Formula; Symmetry; Case; Method; Computed minimum direct band gap [eV]; experimental value
θ-Al₂O₃; C2/m, monoclinic; -; PBE0@PBE; 7.282; Al2O3 (α, R-3c): band gap 8.8 eV (direct)
SnGeO4; Cmmm; (010) surface, 9.8 Å film; WC; 0.875; -
HfSn₂S₅Se; Cm, monoclinic; -; HSE06@PBE; 1.678; -
WSSe; P3̄m1, trigonal; two-dimensional structure, 1 layer; LDA; 1.719; WSSe (alloy, P63/mmc): optical gap 1.77 eV (1 layer, micro-photoluminescence peak)
Sr3P4; Fdd2; (010) surface, 4.3 Å film; PBE0@PBE; 2.720; -
Ga₂Te₂ClI; P2/m, monoclinic; two-dimensional structure, 1 layer; PBE+D3(BJ); 1.841; -
GeSc₂Te₄; I4̄m2, tetragonal; (100) surface, 8.7 Å film; SCAN; 0.563; -
ordered Si₁.₅Ge₀.₅C; C222₁, orthorhombic; (110) surface, 13.7 Å film; LDA; 0.710; -
ordered ZnS₀.₈Se₀.₂; Imm2, orthorhombic; -; LDA; 1.559; -
ordered HgSe₀.₅Te₀.₅; P3m1, trigonal; (112̄0) surface, 6.9 Å film; HSE06; 1.633; -
GaAl₂Sb₃; P3m1, trigonal; (112̄0) surface, 4.4 Å film; HSE06@PBE; 1.936; -
wurtzite AlSb; P63mc; (11-20) surface, 6.6 Å film; HSE06@PBE; 1.491; bulk AlSb (phase not stated): smallest direct gap 2.3 eV (0 K, at zone centre)
GeTe; -; thin (112̄0)-oriented layer, about 13 Å thick, with Pb for the outermost Ge; LDA; 0.454; -
Ga₂S₃; Imm2, orthorhombic; (100) surface, 9.1 Å film; PBEsol+D3; 1.886; bulk Ga2S3 (Cc): band gap 2.8 eV
half-Heusler ZrNiSn; F-43m; -; PBEsol; 0.863; smallest direct gap 1.0 eV (half-Heusler, single crystal, optical reflectivity with Kramers-Kronig analysis)
ordered Ga₀.₅Al₀.₅N; Pmc2₁, orthorhombic; (010) surface, 10.9 Å film; PBE0@PBE; 4.368; -